crystal & space group & case & functional & remark & result & measured \\
\hline
Zr$_2$SrCa$_2$O$_7$ & #139 & - & DFT-PBEsol & - & V/N 14 Å³/atom & - \\
AlAgS$_2$ & #156 & [0001]–[11-20] shear strain: +3.38% & hybrid DFT (HSE06) & - & calculated band-gap energy 2.8 eV & unstrained AlAgS2 (I-42d): band gap 3.13 eV (single crystal, room-temperature gap) \\
chalcopyrite MgSiN2 & I-42d & +3% biaxial strain in the (001) plane, other dimensions held & hybrid DFT (HSE06) & - & calculated E$_g$^dir 4.926 eV & MgSiN2 (Pna21): smallest direct gap 6.35 eV (film, optical transmittance) \\
SnPdTe3S & Cm & - & r2SCAN+D3(BJ) & doubtful & bulk elastic modulus 53 GPa & - \\